Computed values

D022 NbAl₃
functional: PET-MAD-S 1.6 (machine-learned potential)
volume: 15.8 Å3/atom

MgNb₂O₆ [No. 13]
functional: HSE06@PBE
theoretical Eg (direct): 2.702 eV
measured: MgNb2O6 (Pbcn): optical gap = 4.2 eV (single crystal, 15 K, optical absorption edge)

Au2InSb [P4/mmm]
functional: PBE
remark: doubtful
DOS near EF (about ±0.2 eV): 0.362 states/eV per atom

ThAu [No. 63]
functional: r²SCAN
longest Au bond length in the first coordination shell: 3.284 Å

L10 NiFe [No. 123], biaxially strained by -2.4% in the (001) plane
functional: MACE-MPA-0 (machine-learned potential)
volume: 11.1 Å3/atom
measured: unstrained NiFe (P4/mmm): volume = 11.49 Å³/atom (diffraction)

Ti₃NbN₄ [No. 221]
functional: SevenNet-l3i5 (machine-learned potential)
longitudinal sound speed in the polycrystalline material: 8.742 km/s
vt (polycrystal): 4.490 km/s
elastic-constant Debye temperature TD: 694.7 K

YNbO₄ [No. 65], P = 3 GPa
functional: HSE06@PBE
theoretical electronic band gap: 4.32 eV
measured: YNbO4 (monoclinic fergusonite, C2/c) at ambient pressure: band gap = 4.55 eV (powder, UV-vis diffuse reflectance)

Ba₂SrIrO₆ [No. 225], -3% [001] uniaxial strain
functional: PET-OMat-S (machine-learned potential)
remark: not the ground state
E_strain: 10.15 meV/atom
uniaxial stress σ (positive in tension): -6.977 GPa

GaY₃N₄ [No. 156]
functional: vdW-DF-cx
remark: doubtful: it relaxed to a cell whose proportions differ from the given one's by over 8%
theoretical Eg (direct): 0.860 eV

MgCdS2 [R3m], -1.5% biaxial strain in the (10-10) plane
functional: HSE06@PBE
theoretical electronic band gap: 2.88 eV

ScInYN₃ [No. 12]
functional: PET-OMat-S (machine-learned potential)
lowest q = 0 optical phonon frequency ν_opt (minus sign if imaginary): 88.24 1/cm

cristobalite-like GeSe₂ [No. 122], -2.4% [100] uniaxial strain
functional: PBEsol
hole effective mass (harmonic mean over directions): 0.357 m_0
E_strain: 0.799 meV/atom
uniaxial stress σ (positive in tension): -0.339 GPa

Al₅Sb₄Bi [No. 119]
functional: PET-OMAD-S (machine-learned potential)
Voigt–Reuss–Hill shear modulus: 28.15 GPa
E_VRH: 70.99 GPa
C11: 92.39 GPa
C12: 19.55 GPa
C13: 36.84 GPa
C33: 74.54 GPa

Ta₃NbO₁₀ [No. 6], biaxially strained by +2.4% in the (001) plane
functional: r²SCAN
remark: doubtful
hole effective mass (harmonic mean over directions): 5.362 m_0

GeSi₃O₈ [No. 5], under uniaxial strain of +2.4% in the [010] direction, other dimensions fixed
functional: HSE06@PBE
theoretical electronic band gap: 6.70 eV

Cu4S2SeTe [P3m1]
functional: PBEsol
average nearest-neighbor distance: 2.269 Å
a-axis lattice constant: 3.667 Å
lattice parameter c: 13.17 Å
mean Cu-site bond distance (CN = 4): 2.337 Å

HfTi₂O₆ [No. 5]
functional: PBEsol
remark: doubtful
volume: 20.9 Å3/atom

Zn₅S₂Se₂Te [No. 107]
functional: PET-MAD-S 1.6 (machine-learned potential)
volume: 20.0 Å3/atom

ZrSiO4 [I-4m2]
functional: PBEsol
a-axis lattice constant: 3.717 Å
lattice parameter c: 9.886 Å
mass density: 4.457 g/cm3
average nearest-neighbor distance: 1.836 Å
measured: ZrSiO4 (phase not stated): density = 4.6 g/cm³ (293 K)

Sc₂TaNbO₈ [No. 82], biaxially strained by -1% in the (001) plane
functional: PBEsol
hole effective mass (harmonic mean over directions): 1.582 m_0
E_strain: 3.109 meV/atom
average in-plane stress (σxx + σyy)/2 (tensile > 0): -4.730 GPa

1T-HfS₂ [No. 164], -1% [11̄00] uniaxial strain
functional: PBE+D3(BJ)
mean lateral strain ε_lat: 0.172 %

InGa₂As₃ [No. 186]
functional: PBE
C44: 27.10 GPa
Poisson's ratio (Hill): 0.253
calculated Vickers hardness (empirical relation): 4.871 GPa
longitudinal sound speed in the polycrystalline material: 4.351 km/s
vt (polycrystal): 2.501 km/s
elastic-constant Debye temperature TD: 280.2 K

Sn₂SiS₄ [No. 14], under uniaxial strain of +4.5% in the [010] direction, other dimensions fixed
functional: rev-vdW-DF2
average nearest-neighbor distance: 2.300 Å
d_min(Sn–first shell): 2.694 Å
longest Sn bond length in the first coordination shell: 2.831 Å

LaAgO₂ [No. 166], -2% [0001] uniaxial strain
functional: HSE06@PBE
theoretical Eg (direct): 4.266 eV

GaAlN2 [P3m1], +0.5% biaxial strain in the (0001) plane
functional: PET-MAD-S 1.6 (machine-learned potential)
volume: 11.0 Å3/atom

CaPd₂P₂ [No. 139], biaxially strained by +2% in the (001) plane
functional: PBEsol
lowest q = 0 optical phonon frequency ν_opt (minus sign if imaginary): 90.85 1/cm

RuMnO₄ [No. 65]
functional: r²SCAN
remark: doubtful
DOS near EF (about ±0.2 eV): 0.303 states/eV per atom
spin polarisation near the Fermi level: 72.04 %
maximum local spin moment: 2.975 Bohr magnetons

KBiHf₂O₆ [No. 123]
functional: r²SCAN
a-axis lattice constant: 4.085 Å
lattice parameter c: 8.183 Å
mass density: 8.525 g/cm3
average nearest-neighbor distance: 2.201 Å

CrTaO2S2 [Cmmm]
functional: LDA
remark: doubtful: it includes the strain energy of another functional's geometry
formation energy from the elements: -1.74 eV per atom

Co₃Cu [No. 187]
functional: r²SCAN
net spin moment: 1.32 Bohr magnetons per atom

hexagonal BN, applied [112̄0]–[11̄00] shear of +1.12%
functional: rev-vdW-DF2
E_strain: 1.196 meV/atom
τ: 3.830 GPa

NbTi2W3N6 [P3m1], at 5 GPa
functional: r²SCAN
DOS near EF (about ±0.4 eV): 0.387 states/eV per atom